Simulation summary

At the DFT (LDA) level, PbSnBr4 in R-3m shows a bulk modulus B0 of 24 GPa. According to DFT-PBE, CsPbClBr2 in P4/mmm has a formation energy of -1.4 eV/atom. At the r2SCAN+rVV10 level, Ga2Al2N3As in P3m1 (uniaxially strained by -2% along [11-20]) shows a N(E) within ~0.2 eV of EF of 0.152 states/eV per atom. At the DFT-PBE level, Fe2Pt3 in I4/mmm shows a formation energy of -0.2 eV/atom. According to PBE+U, Tl2Hf2MnF14 in C2/m has an average volume per atom of 17 A^3/atom. At the PET-OMAD-S (machine-learned potential) level, hexagonal close-packed Ru (+3% biaxial strain parallel to (10-10), zero out-of-plane strain) shows a lowest optical-branch frequency at the BZ center (negative for an imaginary mode) of 164.0 cm-1. At the PW91 level, PdAg5Sn2 in Pmm2 shows a N(E) within ~0.2 eV of EF of 0.294 states/eV per atom. According to DFT-PBEsol, Sr2HfMnO6 in P4/mmm (remark: not the ground state) has a formation energy of -2.9 eV/atom. At the DFT-PBEsol level, CrTiCN in R3m (under biaxial strain of -3% in the (0001) plane) shows an average volume per atom of 9 A^3/atom. According to DFT (LDA), TiVSi4 in P2/c has an average volume per atom of 13 A^3/atom. At the DFT-r2SCAN level, BeCd4Se2Te3 in Cm (+2% uniaxial strain along [001], other dimensions held) shows a ⟨dNN⟩ of 2.589 Å, a shortest Cd nearest-neighbour distance of 2.680 Å and a longest Cd bond length in the first coordination shell of 2.862 Å. At the SevenNet-0 (machine-learned potential) level, ScTi2BiO6 in R3 (remark: doubtful: it relaxed to a cell whose proportions differ from the given one's by over 8%) shows an average volume per atom of 12 A^3/atom. At the EAM (force field) level, AgMo3 in Pm-3m shows a Hill shear modulus of 47.52 GPa, a Young's modulus E in the Hill approximation of 129.2 GPa, a c11 of 190.1 GPa, a c12 of 135.3 GPa, a c44 of 68.73 GPa and a VRH Poisson's ratio of 0.360. At the DFT-PBE level, Ni2Ge in Pnma (-1.5% biaxial strain in the (010) plane) shows a N(E) within ~0.4 eV of EF of 0.496 states/eV per atom, a strain-induced change in total energy of 3.487 meV atom⁻¹ and a direction-averaged in-plane stress σip (positive for tension) of -3.248 GPa. At the DFT-PBE level, ordered Ga0.5Al0.5 in R-3m shows a cell length a of 2.914 Å, a length of lattice vector c of 14.39 Å, a mass density of 4.555 g/cm^3, a ⟨dNN⟩ of 2.914 Å, a shortest Al nearest-neighbour distance of 2.914 Å and a longest Al bond length in the first coordination shell of 2.929 Å. At the DFT-r2SCAN level, WC-type NbN in P-6m2 (at 9 GPa) shows a N(E) within ~0.2 eV of EF of 0.088 states/eV per atom. According to DFT-PBEsol, GeSi5 in P2/m has an average volume per atom of 20 A^3/atom. At the r2SCAN+rVV10 level, CaGa2C2 in P2/m shows a formation energy of 0.4 eV/atom. According to DFT-PBE, YN in P-6m2 has an average volume per atom of 15 A^3/atom. Measurements on YN (Fm-3m) find a volume of 14.50 Å³/atom (diffraction). According to RPBE, HfNbN2 in P-6m2 has a N(E) within ~0.2 eV of EF of 0.363 states/eV per atom and a ⟨vF⟩ of 4.371 10⁵ m/s. According to PET-OMat-S (machine-learned potential), LuGaYN3 in Imm2 (at 9 GPa) has an average volume per atom of 12 A^3/atom. According to TPSS, AgVP2 in R-3m (remark: doubtful: it includes the strain energy of another functional's geometry) has a formation energy of -0.2 eV/atom. According to DFT-PBE, InGa2NAs2 in P3m1 has a bulk modulus B0 of 65 GPa. According to DFT-PBEsol, YRu3Si2 in P6/mmm (-1.5% biaxial strain in the (11-20) plane, other dimensions held) has a N(E) within ~0.2 eV of EF of 0.864 states/eV per atom, a strain-induced change in total energy of 10.99 meV atom⁻¹ and a direction-averaged in-plane stress σip (positive for tension) of -7.682 GPa. At the PBE+U level, CsKCr4O9 in C2/m shows a magnetization M of 0.5 μB/atom. According to PET-OMat-S (machine-learned potential), MoRu4 in P-6m2 (under biaxial strain of -2% in the (0001) plane) has a strain-induced change in total energy of 20.61 meV atom⁻¹ and a direction-averaged in-plane stress σip (positive for tension) of -12.37 GPa. According to DFT-r2SCAN, Na3As-type Na3Sb (at p = 8 GPa) has a cell length a of 4.949 Å, a length of lattice vector c of 8.690 Å, a mass density of 3.436 g/cm^3, a ⟨dNN⟩ of 2.854 Å, a shortest Na nearest-neighbour distance of 2.850 Å and a longest Na bond length in the first coordination shell of 3.225 Å. Experimentally, Na3Sb (Na3As type, P63/mmc) at ambient pressure has a = 5.366 Å. Experimentally, Na3Sb (hexagonal, P63/mmc) at ambient pressure has a density of 2.67 g/cm³ (calculated from crystal structure). At the r2SCAN+D3(BJ) level, TiV in Cmmm (on the lattice of TiNb) shows a DOS at the Fermi level of 1.363 states/eV per atom, a ⟨vF⟩ of 2.922 10⁵ m/s, a spin polarization around the Fermi energy of -49.37 % and a largest on-site spin moment of 1.482 μ_B. At the DFT-PBEsol level, antiperovskite La3InN in Pm-3m (-3% biaxial strain in the (001) plane, other dimensions held) shows a calculated energy band gap of 0.0 eV. According to DFT-PBE, Ga3PAs2 in P3m1 has a c33 of 139.8 GPa, a c44 of 38.99 GPa, a VRH Poisson's ratio of 0.226, an empirically estimated Vickers hardness of 6.623 GPa, a speed of sound (longitudinal, polycrystalline) of 5.111 km s⁻¹ and a S-wave velocity of the polycrystalline material of 3.042 km s⁻¹. At the PBE+D3 level, cuprite (Cu2O) (uniaxially strained by +3% along [111]) shows a strain-induced change in total energy of 0.119 meV atom⁻¹ and a longitudinal stress in uniaxial tension (+) or compression (−) of -0.022 GPa. At the DFT-PBEsol level, Hf2ZrCr2N5 in R3m (under biaxial strain of +0.5% in the (0001) plane) shows a magnetization M of 0.5 μB/atom.